DFT results

formula & space group & case & functional & remark & result & experiment \\
\hline
NiN₆H₁₂O₄ & C2/m & ε_[010] = +1.2%, uniaxial & rev-vdW-DF2 & - & highest spin moment of any atom 1.449 μB; strain-induced change in total energy -0.052 meV atom⁻¹; uniaxial tensile stress (negative in compression) 0.361 GPa & - \\
Cs₂MnSe₂ & Ibam & - & r2SCANh & - & highest spin moment of any atom 4.450 μB & - \\
Cs₂KCoF₅ & P4/mbm & - & DFT (r2SCAN) & - & highest spin moment of any atom 2.710 μB & - \\
CsRb₂Fe₂F₇ & I4/mmm & - & PBE+U & - & highest spin moment of any atom 3.770 μB & - \\
CrPS₄ & C2/m & collinear AFM, moments changing sign from one (110) plane to the next & DFT (r2SCAN) & - & highest spin moment of any atom 2.898 μB & CrPS4 (C2/m): ordered moment 2.8 μB (for Cr, 3 K, neutron powder diffraction) \\
CeAg₂Ge₂ & I4/mmm & - & DFT (r2SCAN) & - & highest spin moment of any atom 0.905 μB & ordered moment 1.5 μB (for Ce) \\
Sc₂BiFeO₆ & Cm & +2% biaxial strain in (001), no Poisson relaxation & PBE+U & - & highest spin moment of any atom 3.768 μB & - \\
MgCdCu₂O₄ & Pm & Pm ordering, 62% unlike pairs & DFT-PBEsol & - & highest spin moment of any atom 0.511 μB; total energy with respect to the Pm configuration with 46% unlike-atom pairs -0.338 meV atom⁻¹ & - \\
Li₂Ni₂TeO₆ & C2/m & - & DFT (r2SCAN) & - & highest spin moment of any atom 1.660 μB & - \\
MnAl & Pm-3m & - & PW91 & not the ground state & highest spin moment of any atom 2.571 μB & MnAl (τ, P4/mmm): ordered moment 1.94 μB (for Mn) \\
NiPS₃ & C2/m & +1.5% biaxial strain in (001), no Poisson relaxation & rVV10 & - & highest spin moment of any atom 1.194 μB; strain-induced change in total energy 4.520 meV atom⁻¹; mean in-plane stress (negative in compression) 2.474 GPa & unstrained NiPS3 (C2/m): ordered moment 1.05 μB (for Ni, by neutron diffraction) \\
CaEu₂Al₃Si₃ & P6₃/mmc & - & PBE+U & - & highest spin moment of any atom 6.720 μB & - \\
Ca₂FeTaO₆ & P4/mmm & - & LAK & doubtful & highest spin moment of any atom 4.131 μB & - \\
Ca₄Fe₂O₇ & Cmce & - & PBE+U & - & highest spin moment of any atom 4.150 μB & - \\
LiV₂O₅ & Pmmn & - & hybrid DFT (HSE06) & - & highest spin moment of any atom 0.615 μB & - \\
WCrO₆ & P4/mmm & -3% biaxial strain in (001), no Poisson relaxation & DFT (r2SCAN) & doubtful & highest spin moment of any atom 0.400 μB & - \\